Sr2Cu2O5 [Pbam] (-1% uniaxial strain along [001]) was studied in AM05, where its N(E) within ~0.4 eV of EF equals 0.581 states/eV per atom. Al6Te7Se [Pm, no. 6] (at 1.5 gigapascals) was studied in rev-vdW-DF2, where its N(E) within ~0.4 eV of EF equals 0.206 states/eV per atom. Within r²SCAN, Nb3PbO6 [P6322, no. 182] is found to have a cell volume per atom of 14.5 Å³/atom. Bi2SbAsS6Se2 [P1, no. 1] was studied in TASK, where its electron effective mass m* equals 0.93 m0. MgSnPAs [I212121] was studied in LDA, where its orientationally averaged effective hole mass (harmonic average) equals 0.188 m0. Rb2TiBrCl5 [I4mm, no. 107] was studied in HSE06+BSE, where its electron–hole binding energy of the lowest direct excitonic state equals 1.866 eV and its excitation energy of the lowest-lying bright excitonic state equals 1.676 eV. Within RPA@r2SCAN, Sr2Se3 [P-1, no. 2] is found to have a ΔEf of -1.77 eV per atom. Within GGA-PBEsol, Co3PtAl4 [Pmmm] (on the lattice of Ru3PtAl4) is found to have a N(E) within ~0.2 eV of EF of 0.473 states/eV per atom, a spin polarization near the Fermi level of 53.59 % and a largest atomic spin magnetic moment of 0.587 Bohr magnetons. Within r²SCAN, ZnSnCl6 [P312] is found to have a computed smallest direct gap of 1.805 eV. IrCuN4 [Cmmm, no. 65] was studied in GGA-PBEsol, where its ΔEf equals 1.31 eV per atom. LaNiO3 [Pm-3m] was studied in LDA (remark: doubtful: it includes the strain energy of another functional's geometry), where its relative energy E_rel (reference: R-3c structure) equals 11.50 meV/atom. C20H16Br2 [P-1, no. 2] (at 6 gigapascals) was studied in LDA, where its computed smallest direct gap equals 3.039 eV. Within GGA-PBEsol, Y3Fe5O12 garnet (remark: doubtful; without LO-TO splitting) is found to have an ω_max(Γ) of 663 cm-1. In the lab, it shows a highest zone-centre phonon of 739 cm⁻¹ (single crystal, polarised Raman scattering). SrGeSb2O8 [C2/m, no. 12] was studied in SOGGA11, where its ΔEf equals -1.29 eV per atom. Within GGA-PBEsol, ZnNi3S4 [P-43m, no. 215] is found to have a ν (Hill average) of 0.298, an aggregate compressional wave velocity VP of 4.170 km/s, a transverse wave speed cT in a polycrystalline solid of 2.235 km/s and an elastic-constant Debye temperature TD of 296.2 K. stibnite Sb2S3 [Pnma, no. 62] (-0.75% biaxial strain parallel to (100)) was studied in r2SCAN+D3(BJ), where its orientationally averaged effective hole mass (harmonic average) equals 0.699 m0, its strain energy Es equals 0.824 meV/atom and its direction-averaged in-plane stress σip (positive for tension) equals -0.679 GPa.